DFT results

Compound, Space group, Case, experiment, Theory, Volume [Å³ per atom]
M'-lutetium tantalate, "P2/c, no. 13", +3% isotropic strain within the (001) plane, unstrained LuTaO4 (P2/c): volume 11.92 Å³/atom (diffraction), LAK, 12.8
copper(I) telluride (Cu2Te), "Fm-3m, no. 225", P = 3 GPa, -, PET-OMat-S (machine-learned potential), 18.7
GaB3N3P, Pmm2, at 2 GPa, -, rev-vdW-DF2, 11.1
rutile SnO2, P42/mnm, -, volume 11.91 Å³/atom (diffraction), DFT (PBEsol), 12.1